First-principles data

formula  symmetry  system  method  calculated band gap Eg [eV]  expt.
orthorhombic Sn2GePb5  Cmm2  -  hybrid DFT (HSE06)  0.0  -
monoclinic TaHfCa2N4  P2/m  -  DFT-LDA  0.0  -
trigonal MoW3S3Se5  P3m1  +2% biaxial strain in the (0001) plane, other dimensions held  HSE06+D3(BJ)  0.7  -
cubic CaF2  -  -0.75% uniaxial strain along [110]  CAM-B3LYP  12.6  unstrained CaF2 (Fm-3m): band gap = 11.8 eV
rhombohedral CuScS2  R-3m  -  HISS  2.9  CuScS2 (P3m1): band gap = 1.8 eV (optical absorption)
cubic NbAlBa2O6  Fm-3m  +2% uniaxial strain along [111]  hybrid DFT (HSE06)  4.4  -
hexagonal ZnTi2  P63/mmc  -  hybrid DFT (HSE06)  0.0  -
trigonal AlGa2As3  P-3m1  -  DFT (r2SCAN)  0.0  -
cubic VAlO4  F-43m  at 3 GPa  GW (G0W0 from PBE)  6.6  -
Mg2Ir2P  P4/mbm  -  hybrid DFT (HSE06)  0.0  -
rhombohedral BiNaS2  R3m  -  DFT (PBEsol)  1.2  BiNaS2 (alloy, Fm-3m): band gap = 1.4 eV (nanostructure, optical absorption)
tetragonal GaN  P42/mnm  at 8 GPa  GW (G0W0 from HSE06)  3.9  GaN (P63mc) at ambient pressure: band gap = 3.45 eV (298 K, direct)
Sn2GeSi  Pmm2  -  hybrid DFT (HSE06)  0.0  -
cubic spinel Zn2GeO4  -  -  HISS  4.6  Zn2GeO4 (R-3): band gap = 4.9 eV (300 K)
tetragonal Ti2N2O  I4/mmm  -  WC  0.5  -
rhombohedral ordered CdS0.4Se0.6  R3m  +0.5% biaxial strain in the (0001) plane  r2SCAN+D4+SOC  0.9  -